Simulation summary

SnCN2 [R-3m, no. 166] | PBE | harmonic average of the effective mass of holes over crystal directions 0.363 m_e
CuAl [P3m1, no. 156] | r²SCAN | mean atomic volume 13.5 Å^3/atom [measured: CuAl (C2/m): volume = 14.03 Å³/atom (diffraction)]
beta-beryllium monoxide | PBEsol | ΔEf -2.81 eV per atom [measured: BeO (P63mc): formation enthalpy = -610.9 kJ/mol, or -3.166 eV/atom (298 K)]
NbWCN [P3m1] | PBE | calculated bandgap 0.00 eV